Simulation summary

C14 Be2Fe by r2SCAN meta-GGA → largest atomic moment 2.39 μB, magnetisation 0.96 T, size of the spin polarisation at Fermi level 2 %, lead of parallel spins over the best other order 122 meV per magnetic atom [measured: net moment = 0.647 μB/atom (at 5 K, by magnetisation measurements)]
cubic strontium niobium oxide Sr6NbO8 (Fm-3m) by r2SCAN meta-GGA → bulk modulus 94 GPa
wurtzite AlN (P63mc), Pd on Al's site by the study of a defect (r²SCAN, against HSE06's band edges) → defect's formation energy in mid-gap, under the growth that favours it 5.31 eV
LuWO4 (P-1) by HSE06 hybrid DFT → volume 12 Å³/atom
orthorhombic terbium copper telluride TbCu3Te3 (Pnnm) by r2SCAN meta-GGA → shear modulus 33 GPa, Young's modulus 82 GPa
rhombohedral HgSnB2O6 (R-3) by HSE06 hybrid DFT → computed band gap 3.6 eV
tetragonal intermetallic Cr3Ni12Zn (P4/mmm) by r²SCAN, from the Fermi surface → mean plasma frequency 3.40 eV
ScFe2Si2 (Pbcm) by r2SCAN meta-GGA → shear modulus 114 GPa, Young's modulus 272 GPa
Ti2SnO6 (Pnnm) by r2SCAN meta-GGA → density 5.22 g/cm³, energy above competing phases 27 meV/atom, cohesive energy 6.11 eV/atom
Mn4Ta2O9 (P-3c1), (10-12) surface by r²SCAN+U → surface energy 0.9 J/m2
hexagonal ordered Zr0.25Ti0.75 (P63/mmc) by r2SCAN meta-GGA → volume 19 Å³/atom
CrFe4 (Fmmm), (101) surface by r2SCAN meta-GGA → work function 3.9 eV
monoclinic lutetium tantalum oxide LuTa3O9 (P21/m), Ag interstitial (Ag_i) by the study of a defect (r²SCAN, against HSE06's band edges) → defect's formation energy in mid-gap, under the growth that favours it 1.01 eV, interstitial's formation energy in mid-gap, from its element 1.01 eV
orthorhombic intermetallic ScCu4Al (Cmmm), (2 0 1) surface plane by r2SCAN meta-GGA → work function 4.3 eV
trigonal barium lanthanum oxide BaLa2O2 (P-3m1), (01-13) surface plane by r2SCAN meta-GGA → surface energy 0.5 J/m2
orthorhombic V3La5O7S6 (Pmmn) by r²SCAN+rVV10 → elongation of the equilibrium shape 1.22, flatness of the equilibrium shape 1.03, share of the equilibrium shape on its main form of face 24 %, mean surface energy of the equilibrium shape 1.02 J/m², formation energy of a 5 nm particle -2.712 eV per atom, sphericity of the equilibrium shape 0.95
tetragonal AlAg2BSe4 (I-4) by r²SCAN+rVV10 → volume 22 Å³/atom
orthorhombic intermetallic La5Tl2Bi2 (Cmce), (1 0 0) surface plane by the study of a molecule's splitting in DFT (r²SCAN, on a path from the gas that only a learned potential relaxed) (remark: on (100)) → barrier to splitting gaseous H2 in r2SCAN 0 eV
tetragonal CTe2 (carbon ditelluride) (I-42d) by r²SCAN+rVV10 → formation energy 0.9 eV/atom
tetragonal barium strontium lanthanum oxide Ba11Sr4LaO16 (I4/mmm), (3 0 1) surface plane by r2SCAN meta-GGA → surface energy 0.5 J/m2
Ba4HfSb4 (P-43n) by HSE06 hybrid DFT → computed least direct gap 1.52 eV, computed band gap with spin-orbit coupling 1.35 eV
orthorhombic Cs2TeO4 (cesium tellurate) (Pnma) by r²SCAN+rVV10 → shear modulus 10 GPa, Young's modulus 27 GPa
monoclinic manganese gallium oxide Mn3Ga2O8 (C2/m) by r²SCAN+U (remark: the magnetic order is undecided) → magnetic moment 0.8 μB/atom
tetragonal intermetallic La4Ni2Ru (I-42d) by r²SCAN+rVV10 → mean energy of a set of vacancies 0.50 eV
L21 InZrNi2, (1 1 0) surface plane by r2SCAN meta-GGA (remark: on (110), N next to Zr, H to Ni and Zr) → barrier to splitting adsorbed NH3 in r2SCAN 0.85 eV, transition-state energy for splitting NH3 in r2SCAN -0.397 eV
triclinic lutetium zirconium oxide Lu2Zr2O7 (P-1), without spin polarization by r²SCAN+rVV10 → density 6.71 g/cm³, cohesive energy 7.49 eV/atom
orthorhombic intermetallic Dy4Ni3Ga (Pmm2), (0 0 1) surface plane by RPA, on RPBE's structures → adsorption energy of CO in the RPA -1.58 eV
tetragonal Cd5OS4 (I-4m2), neutral Cd-site vacancy (V_Cd) by r2SCAN meta-GGA → change of the net moment by a vacancy 0.00 μB
triclinic CuAg2AsO4 (P1) by HSE06 hybrid DFT → computed band gap 1.1 eV
cubic LaB6 (lanthanum hexaboride) (Pm-3m), (1 1 1) surface plane by r2SCAN meta-GGA → surface energy 1.6 J/m2
orthorhombic intermetallic CaPdSn (Pnma), neutral Sn-site vacancy (V_Sn) by r2SCAN meta-GGA → change of the net moment by a vacancy 0.00 μB
orthorhombic barium gold antimonide Ba3Au4Sb4 (Immm), (1 1 0) surface plane by r²SCAN+rVV10 → work function 3.4 eV